## wurtzite indium arsenide (P6₃mc)
rSCAN results
remark: without LO-TO splitting
highest phonon wavenumber at q = 0 (without LO–TO splitting): 212 1/cm
measured: InAs (P63mc): highest zone-centre phonon = 217.2 cm⁻¹ (nanostructure, 78 K, Raman scattering)

## rhombohedral magnesium metagermanate (MgGeO₃) (R3̄), at the lattice parameters of MgSiO₃
LDA results
remark: without LO-TO splitting
highest phonon wavenumber at q = 0 (without LO–TO splitting): 806 1/cm
measured: unstrained MgGeO3 (R-3): highest zone-centre phonon = 722 cm⁻¹ (powder, Raman and infrared spectroscopy)

## TaN (F-43m), on the lattice of HfN
PBEsol results
remark: without LO-TO splitting
highest phonon wavenumber at q = 0 (without LO–TO splitting): 307 1/cm

## tetragonal La-Ca compound LaCa (P4/mmm)
PBEsol results
remark: without LO-TO splitting
highest phonon wavenumber at q = 0 (without LO–TO splitting): 152 1/cm